Calculated properties

[r2SCAN meta-GGA] CdCl4Tl2 in I4/mmm, No. 139, cell parameters taken from Cs2CdCl4: mean nearest-neighbour distance = 2.871 angstrom, mean distance d_avg of the 9 nearest atoms from the Tl site = 3.621 angstrom
[WC] Pd in Fm-3m: density of states within about 0.2 eV of the Fermi energy = 2.135 states/eV per atom, average Fermi velocity = 2.964 10⁵ m/s, unscreened plasma energy averaged over polarisation directions = 7.456 eV, orientationally averaged ρλ figure of merit = 4.093 10⁻¹⁶ Ω m² [observed: plasma energy = 6.5 eV (crystalline, Drude range up to 0.16 eV, damping 0.16 eV, optical)]
[DFT (PBE)] CaBr2 in Pnnm, on the lattice of CaCl2: electron effective mass m* = 0.76 mₑ
[r2SCAN meta-GGA] KS2Ti in P-3m1, No. 164 (remark: without LO-TO splitting): highest phonon wavenumber at q = 0 (without LO–TO splitting) = 388 cm^-1
[DFT (PBEsol)] Fe4NbSb4V3 in P-43m, No. 215: bulk modulus = 179 GPa
[PET-OMAD-S+D3(BJ) (machine-learned potential)] zinc-blende ZnTe, uniaxial [111] strain of +2%: E(ε) − E(0) = 2.759 meV per atom, uniaxial stress (+ tensile, − compressive) = 1.639 GPa
[r2SCAN meta-GGA] half-Heusler titanium cobalt antimonide, pressure: 2 GPa (remark: without LO-TO splitting): highest phonon wavenumber at q = 0 (without LO–TO splitting) = 268 cm^-1 [observed: TiCoSb (half-Heusler, F-43m) at ambient pressure: highest zone-centre phonon = 264 cm⁻¹ (300 K, Raman spectroscopy)]
[r2SCAN meta-GGA] Cu2P2Sr in I4/mmm, No. 139: ρ = 5.523 g/cc, mean nearest-neighbour distance = 2.547 angstrom, unit-cell parameter a = 4.134 angstrom, c-axis length = 9.734 angstrom, mean distance d_avg of the 4 nearest atoms from the P site = 2.404 angstrom
[DFT (PBEsol)] C4Hf3Nb in Pm-3m, No. 221: bulk modulus = 273 GPa
[DFT (PBEsol)] B1 lithium fluoride, uniaxial [001] strain of +2%: lowest optical phonon frequency at Γ (imaginary shown as negative) = 254.8 cm^-1, average lattice thermal conductivity at 300 K = 11.96 W/m-K, κL perpendicular to c at 300 K = 12.51 W/m-K, lattice contribution to the c-axis thermal conductivity at 300 K = 10.85 W/m-K, isotropic average of the lattice thermal conductivity tensor at 300 K in the absence of isotopic disorder = 12.04 W/m-K [observed: unstrained LiF (Fm-3m): thermal conductivity = 14.2 W/(m K) (295 K, experimental value quoted from Sirdeshmukh's Alkali Halides handbook), thermal conductivity = 0.103 W/(cm K) (single crystal, colour-centre laser crystal), thermal conductivity = 14.09 W/(m K) (300 K)]
[MS2] CaO4Zn3 in P-43m, No. 215 (remark: doubtful: it includes the strain energy of another functional's geometry): formation energy from the elements = -1.68 eV/atom
[HSE06@PBE] Ba3PbSe4 in Pm-3m, No. 221: theoretical Eg = 2.04 eV